Ag1 Au2 Cu2 Ga2 (C2/m, no. 12) | r2SCAN | lattice parameter a: 9.032 Å | unit-cell edge length b: 3.311 Å | lattice constant c: 7.118 Å | volumetric mass density: 12.01 g/cm³ | mean NN distance: 2.620 Å | lattice parameter β (conventional cell): 93.62 degrees
Br6 Cd1 Pb2 (P-31m, no. 162) | r²SCAN+rVV10 | lattice parameter a: 7.403 Å | lattice constant c: 6.346 Å | volumetric mass density: 5.548 g/cm³ | mean NN distance: 2.859 Å
In5N2As2Sb (R3m), -1% uniaxial strain along [0001] | r2SCAN | lattice parameter a: 4.045 Å | lattice constant c: 50.70 Å | volumetric mass density: 6.058 g/cm³ | mean NN distance: 2.376 Å | shortest bond length from Sb to its first coordination sphere: 2.750 Å | longest center-to-vertex distance in the Sb coordination polyhedron: 2.815 Å
FeSi2 (Cmce) | HSE06 | lattice parameter a: 9.778 Å | unit-cell edge length b: 7.651 Å | lattice constant c: 7.728 Å | volumetric mass density: 5.148 g/cm³ | mean NN distance: 2.295 Å | shortest bond length from Si to its first coordination sphere: 2.293 Å [measured: a = 9.877, b = 7.8, c = 7.832 Å (300 K, neutron powder diffraction, on the paper's own axes), density 4.74 g/cm³]
Hf1 Se2 Sn1 Te2 (Pm, no. 6), (001) in-plane biaxial strain of -3% | r²SCAN+D3(BJ) | lattice parameter a: 6.779 Å | unit-cell edge length b: 3.714 Å | lattice constant c: 13.49 Å | volumetric mass density: 6.945 g/cm³ | mean NN distance: 2.736 Å | shortest bond length from Se to its first coordination sphere: 2.577 Å
Ni1 Si3 Zr1 (Cmmm, no. 65), pressure: 6 GPa | r2SCAN | lattice parameter a: 3.839 Å | unit-cell edge length b: 20.08 Å | lattice constant c: 3.742 Å | volumetric mass density: 5.394 g/cm³ | mean NN distance: 2.305 Å | shortest bond length from Si to its first coordination sphere: 2.144 Å
C4H5N3O2 (P1, no. 1), pressure: 1.5 GPa | r²SCAN+D3(BJ) | lattice parameter a: 3.634 Å | unit-cell edge length b: 5.524 Å | lattice constant c: 6.154 Å | volumetric mass density: 1.760 g/cm³ | mean NN distance: 1.169 Å | shortest bond length from H to its first coordination sphere: 1.078 Å [measured: C4H5N3O2 (P1): a = 3.898, b = 5.723, c = 6.267 Å (single crystal, 104.8 K, single-crystal X-ray diffraction, on the paper's own axes)]
ScCuS2 (R-3m) | HSE06 | lattice parameter a: 3.804 Å | lattice constant c: 21.03 Å | volumetric mass density: 3.263 g/cm³ | mean NN distance: 2.253 Å
Cu1 Ge1 U1 (P-6m2, no. 187) | PBEsol | lattice parameter a: 4.087 Å | lattice constant c: 3.788 Å | volumetric mass density: 11.34 g/cm³ | mean NN distance: 2.582 Å
Ag3 Co3 Ru2 (Pmm2, no. 25) | PBEsol | lattice parameter a: 4.308 Å | unit-cell edge length b: 5.393 Å | lattice constant c: 4.753 Å | volumetric mass density: 10.56 g/cm³ | mean NN distance: 2.540 Å
F12 Mn1 Sn1 Tl4 (R-3m, no. 166), pressure: 8 GPa | PBEsol | lattice parameter a: 5.644 Å | lattice constant c: 27.51 Å | volumetric mass density: 8.002 g/cm³ | mean NN distance: 2.090 Å | shortest bond length from F to its first coordination sphere: 1.813 Å | longest center-to-vertex distance in the F coordination polyhedron: 1.971 Å
Nb1 O8 Si3 (Cmmm, no. 65) | PBEsol (remark: doubtful) | lattice parameter a: 7.896 Å
Al3 Hf2 Ru1 (P6_3/mmc, no. 194), +3.6% axial strain in the [11-20] direction | r2SCAN | lattice parameter a: 5.243 Å | lattice constant c: 8.381 Å | volumetric mass density: 8.779 g/cm³ | mean NN distance: 2.710 Å | shortest bond length from Ru to its first coordination sphere: 2.579 Å | longest center-to-vertex distance in the Ru coordination polyhedron: 2.604 Å
Co2 In1 Mn1 N1 (P4/mmm, no. 123), -0.8% axial strain in the [001] direction | PBEsol | lattice parameter a: 3.840 Å | lattice constant c: 3.770 Å | volumetric mass density: 9.010 g/cm³ | mean NN distance: 2.060 Å | shortest bond length from N to its first coordination sphere: 1.885 Å | longest center-to-vertex distance in the N coordination polyhedron: 1.920 Å
Cr1 Pd6 Rh1 (P4/mmm, no. 123), (110) in-plane biaxial strain of -2% | r2SCAN (remark: doubtful) | lattice parameter a: 5.489 Å | lattice constant c: 3.857 Å | volumetric mass density: 11.35 g/cm³ | mean NN distance: 2.698 Å | shortest bond length from Pd to its first coordination sphere: 2.682 Å | longest center-to-vertex distance in the Pd coordination polyhedron: 2.780 Å
Co1 Fe1 Ni5 Pt1 (Pmm2, no. 25) | PBEsol | lattice parameter a: 3.543 Å | unit-cell edge length b: 3.570 Å | lattice constant c: 7.055 Å | volumetric mass density: 11.23 g/cm³ | mean NN distance: 2.465 Å
MgZnC2N4 (R-3m) | PBEsol | lattice parameter a: 3.242 Å | lattice constant c: 28.14 Å | volumetric mass density: 3.301 g/cm³ | mean NN distance: 1.468 Å
Co1 Ru1 Sc4 (I422, no. 97) | r2SCAN | lattice parameter a: 6.311 Å | lattice constant c: 5.775 Å | volumetric mass density: 4.907 g/cm³ | mean NN distance: 2.732 Å | shortest bond length from Sc to its first coordination sphere: 2.732 Å | longest center-to-vertex distance in the Sc coordination polyhedron: 2.732 Å
zirconium triselenide (P2_1/m, no. 11) | HSE06+D3 | lattice parameter a: 5.401 Å | unit-cell edge length b: 3.748 Å | lattice constant c: 9.634 Å | volumetric mass density: 5.634 g/cm³ | mean NN distance: 2.528 Å | lattice parameter β (conventional cell): 97.28 degrees [measured: a = 5.415, b = 3.753 Å (monoclinic quasi-1D ZrSe3, 300 K, powder XRD, on the paper's own axes)]
Ag8 Au1 (I4/mmm, no. 139), (001) in-plane biaxial strain of +1.5% | r2SCAN | lattice parameter a: 8.865 Å | lattice constant c: 4.003 Å | volumetric mass density: 11.19 g/cm³ | mean NN distance: 2.891 Å | shortest bond length from Ag to its first coordination sphere: 2.891 Å | longest center-to-vertex distance in the Ag coordination polyhedron: 2.958 Å
Ag5 Cu3 (P2/m, no. 10) | r2SCAN | lattice parameter a: 6.936 Å | unit-cell edge length b: 2.825 Å | lattice constant c: 6.981 Å | volumetric mass density: 10.01 g/cm³ | mean NN distance: 2.608 Å | lattice parameter β (conventional cell): 117.7 degrees
Ga1 Ru2 Sc3 (P4/mmm, no. 123), (001) in-plane biaxial strain of +1% | r2SCAN | lattice parameter a: 3.292 Å | lattice constant c: 9.586 Å | volumetric mass density: 6.502 g/cm³ | mean NN distance: 2.780 Å | shortest bond length from Sc to its first coordination sphere: 2.734 Å | longest center-to-vertex distance in the Sc coordination polyhedron: 3.496 Å
At3 P1 (R-3, no. 148), (0001) in-plane biaxial strain of -0.75% | rev-vdW-DF2 | lattice parameter a: 7.123 Å | lattice constant c: 20.30 Å | volumetric mass density: 7.385 g/cm³ | mean NN distance: 2.768 Å | shortest bond length from P to its first coordination sphere: 2.768 Å | longest center-to-vertex distance in the P coordination polyhedron: 3.051 Å
Cs3AuGe4 (Pmmn) | r2SCAN | lattice parameter a: 7.254 Å | unit-cell edge length b: 13.16 Å | lattice constant c: 6.159 Å | volumetric mass density: 5.006 g/cm³ | mean NN distance: 2.968 Å | shortest bond length from Ge to its first coordination sphere: 2.546 Å [measured: a = 7.179, b = 12.993, c = 6.122 Å (diffraction, on the paper's own axes)]